Computed values

Sc2TiVO6 [R3] by r²SCAN+rVV10 (remark: not the ground state) => average volume per atom 10.9 Å3/atom
Hf3PbO [Cmcm], -2% equibiaxial strain in (010) by DFT (PBEsol) => average volume per atom 17.6 Å3/atom
MnFe3Co3Pt [Pmm2], +2.4% biaxial strain in the (010) plane by MACE-MPA-0 (machine-learned potential) => E_strained − E_unstrained 13.54 meV/atom, direction-averaged in-plane stress σ_ip (positive for tension) 6.918 GPa
Mn2FeIn3 [P4/mmm] by PBEsol+DMFT => theoretical electronic band gap 0.00 eV
Ni8Mg [I4/mmm], at the lattice parameters of Ni8Al by DFT (r2SCAN) => ⟨d_NN⟩ 2.413 Å, average of the 12 shortest interatomic distances from the Mg site 2.511 Å
ordered In0.625Ga0.375P [C2/m] by DFT (PBEsol) => average volume per atom 18.9 Å3/atom
PS3F [Pc], under biaxial strain of +3.6% in the (100) plane, other dimensions fixed by HLE17 => theoretical electronic band gap 2.73 eV
brannerite-type ZnV2O6 [C2/m] by DFT (PBEsol) (remark: without LO-TO splitting) => highest optical phonon frequency at Γ 913 1/cm [experiment: highest zone-centre phonon = 914 cm⁻¹ (powder, Raman)]
Na2NbVS4 [P-6m2] by hybrid DFT (HSE06) (remark: doubtful) => directional harmonic mean hole mass ⟨1/m_h*⟩⁻¹ 0.509 m₀
FeNb2S6 [Cm], uniaxial [010] strain of -0.8% by HSE06+D3 => theoretical E_g^dir 1.878 eV, E_strained − E_unstrained 0.598 meV/atom, σ_uniaxial (tensile > 0) -1.188 GPa
BaNiS2O8 [R-3] by MS0 (remark: doubtful) => directional harmonic mean hole mass ⟨1/m_h*⟩⁻¹ 2.568 m₀
Cs4Mg2Cd2Sb3As [Fmm2] by DFT (PBEsol) (remark: doubtful: the gap is so narrow that the bands may be inverted) => effective mass of electrons 0.16 m₀
NbSeS [P-3m1], P-3m1 ordered phase, 25% dissimilar pairs by LDA (VWN) => N(E) within ~0.4 eV of E_F 0.554 states/eV per atom
InGa2Sc3N6 [Amm2] by DFT (r2SCAN) => effective mass of electrons 0.13 m₀
CuAsN2 [C2] by DFT (r2SCAN) => reflectance (589 nm) 24.84 %, RI at 589 nm 2.745, imaginary refractive index (589 nm) 0.763, RI at 193 nm 2.132, imaginary refractive index (193 nm) 1.321
U2Ni3Al [P6_3/mmc] by DFT (PBEsol) (remark: without LO-TO splitting) => highest optical phonon frequency at Γ 380 1/cm